First-principles data

At the DFT-r2SCAN level, TaLiO2 [P6_3/mmc, no. 194] shows a highest mode slope of 4.2 cm-1/GPa, a highest mode Gruneisen parameter of 1.01, a least Gruneisen parameter of modes from 50 cm-1 of 0.66 and a bulk modulus of 165 GPa.
At the r2SCAN and HSE06 level, AlCdGd3S7 [P6_3, no. 173] shows a largest shear thickness coupling k2 of 3.0 %, a largest clamped film e31f of 0.45 C/m² and a largest harvesting figure of 1.4 GPa.
At the DFT-r2SCAN level, Ta2La2O7F2 [C2/m, no. 12] shows an electronic permittivity of 4.07, an ionic permittivity of 23.4, a refractive index of 2.02, a birefringence of 0.117, a reflectance below the gap of 0.114 and an electronic polarisability of 22.4 Å³ per formula unit.
According to DFT-r2SCAN, Cu2BaSe2 [Pnma, no. 62] has a volume of 22 Å³/atom. Experiment gives it a volume of 21.75 Å³/atom (diffraction).